Compound	Space group	Case	expt.	Theory	Remark	Result
palladium tetrafluoride(100)	I41md	9.9 Å film	-	GGA-PBEsol	-	vacuum work function 8.67 eV
In2NP	P3m1	(11-20) surface, 9.7 Å film	-	GGA-PBE	-	E_vac − E_CBM 4.73 eV
Sn	P63/mmc	(0001) surface, 15.4 Å film, hydrogen-capped	-	GGA-PBE	-	electronic density of states near the Fermi level (within about 0.2 eV) 0.025 states/eV per atom
CdSnTe2	R-3m	(11-20) surface, 4.4 Å film	-	GGA-PBE	-	E_vac − E_CBM 4.09 eV
Fe1 Ni3(100)	Pmmn	4.0 Å film	-	GGA-PBEsol	-	net spin moment 1.19 μ_B/atom
CdO	F-43m	(110) surface, 5.4 Å film	-	DFT-LDA	-	valence band maximum below the vacuum level 5.97 eV
As1 Nb1 P1 Ta1(010)	Imm2	6.8 Å film	-	GGA-PBEsol	-	electronic density of states near the Fermi level (within about 0.2 eV) 0.570 states/eV per atom
Ge1 S1 Se1	P3m1	-	Ge1 S1 Se1 (β): density 3.6 g/cm³ (after shock compression)	r²SCAN+D3(BJ)	-	a 3.501 angstrom; unit cell dimension c 5.996 angstrom; calculated density 4.791 g/cm^3; average nearest-neighbor distance ⟨dNN⟩ 2.466 angstrom; average interlayer distance d 5.996 angstrom
zinc-blende cadmium sulphide(110)	-	18.7 Å film	bulk CdS (zincblende, F-43m): band gap 2.4 eV (300 K, direct)	PBE+D3	-	calculated smallest valence-to-conduction band gap at the same k-point 1.353 eV
fergusonite yttrium niobate(010)	-	16.4 Å film	-	r²SCAN	-	average nearest-neighbor distance ⟨dNN⟩ 1.937 angstrom; z_max − z_min of the slab's atomic positions 15.63 angstrom; minimum atomic pair distance r_min 1.836 angstrom
GeSn5N8	Pm	-	-	GGA-PBEsol	doubtful: the gap is so narrow that the bands may be inverted	effective mass of electrons 0.11 m_0
CsGaS2-mC16	C2/c	-	a = 7.432, b = 12.22, c = 5.911 Å (powder, X-ray diffraction, on the paper's own axes)	GGA-PBE	-	a 7.741 angstrom; lattice parameter b 12.40 angstrom; unit cell dimension c 6.008 angstrom; calculated density 3.332 g/cm^3; average nearest-neighbor distance ⟨dNN⟩ 2.676 angstrom; β (conventional cell) 112.9 °
NbWMoC3	Amm2	-	-	GGA-PBE	-	V/N 10.8 Å³/atom
As2 Ca1 Zn2(11-20)	P-3m1	8.4 Å film	-	revPBE+D3(BJ)	-	γ_surf 1.23 J/m2
Ni1 O8 Ta2 Ti1	Imm2	Mo_Ta center (site 2 of 2), 1 in 6	-	GGA-PBE	-	net spin magnetization integrated over the cell 5 μ_B; maximum local spin moment 1.540 μ_B
NbAs2	C2/m	(110) surface, 9.3 Å film	-	GGA-PBE	-	vacuum work function 4.99 eV
Co1 Ni1 Pt1	P3m1	-	-	PET-OMat-S (machine-learned potential)	-	Voigt–Reuss–Hill shear modulus 97.23 GPa; VRH Young's modulus 252.4 GPa; elastic stiffness c11 376.8 GPa; elastic stiffness c12 149.5 GPa; elastic stiffness c13 115.8 GPa; elastic stiffness c33 360.5 GPa
Na1 Sb1 Se2	C2/m	-	-	MACE-MPA-0+D3(BJ) (machine-learned potential)	-	V/N 25.1 Å³/atom
Ag2 Co1 Cu1(110)	P4mm	3.8 Å film	-	EAM (force field)	-	γ_surf 1.29 J/m2
ordered Ta0.5Nb0.5C	P-6m2	neutral V_Ta center, 32-atom cell, from the pure elements	-	GGA-PBEsol	-	defect formation energy 4.95 eV
Fe1 Mn1 Ni1 Pd1(110)	P4mm	5.7 Å film	-	optB88-vdW	-	electronic density of states near the Fermi level (within about 0.2 eV) 0.792 states/eV per atom; spin polarization P close to the Fermi level -54.65 %; maximum local spin moment 4.144 μ_B
IrAuIn4	R-3m	(11-20) surface, 4.6 Å film	-	PET-MAD-S 1.6 (machine-learned potential)	-	γ_surf 0.90 J/m2
Bi3 S1 Sb1 Se2 Te3	Cm	-	-	PET-MAD-S 1.6+D3(BJ) (machine-learned potential)	-	Voigt–Reuss–Hill shear modulus 12.66 GPa; VRH Young's modulus 33.52 GPa; highest zone-center phonon frequency of the computed cell 221.5 cm⁻¹; enthalpy of mixing ΔH_mix from the Cm end members Bi3SbS3Te3 and Bi3SbSe3Te3 4.339 meV/atom
ordered Sn0.125Ge0.875	P-43m	-	-	CHGNet 0.3.0 (machine-learned potential)	-	bulk modulus K 47 GPa